DFT results

1. fcc Ir (space group Fm-3m), +0.8% uniaxial strain along [110]: r²SCAN+rVV10 volume per atom 14 Å³ per atom; vs measured: unstrained Ir (Fm-3m): volume 14.15 Å³/atom (diffraction)
2. ordered Cd0.25Zn0.75S0.5Te0.5 (space group Pm): AM05+U volume per atom 25 Å³ per atom
3. TiGeO4 (space group I-4m2), -3% biaxial strain in the (001) plane: DFT (r2SCAN) volume per atom 11 Å³ per atom
4. LaIrZn (space group P-6m2): DFT (PBEsol) volume per atom 21 Å³ per atom
5. ε-iron monosilicide (space group P2_13), +1% biaxial strain in the (001) plane: DFT (r2SCAN) volume per atom 11 Å³ per atom
6. V2Ni (space group Fmmm): HSEsol volume per atom 12 Å³ per atom
7. ZrMo4VN6 (space group R3): hybrid DFT (HSE06) volume per atom 10 Å³ per atom
8. Zr2Au3 (space group P4/nmm): MACE-MPA-0 (machine-learned potential) volume per atom 20 Å³ per atom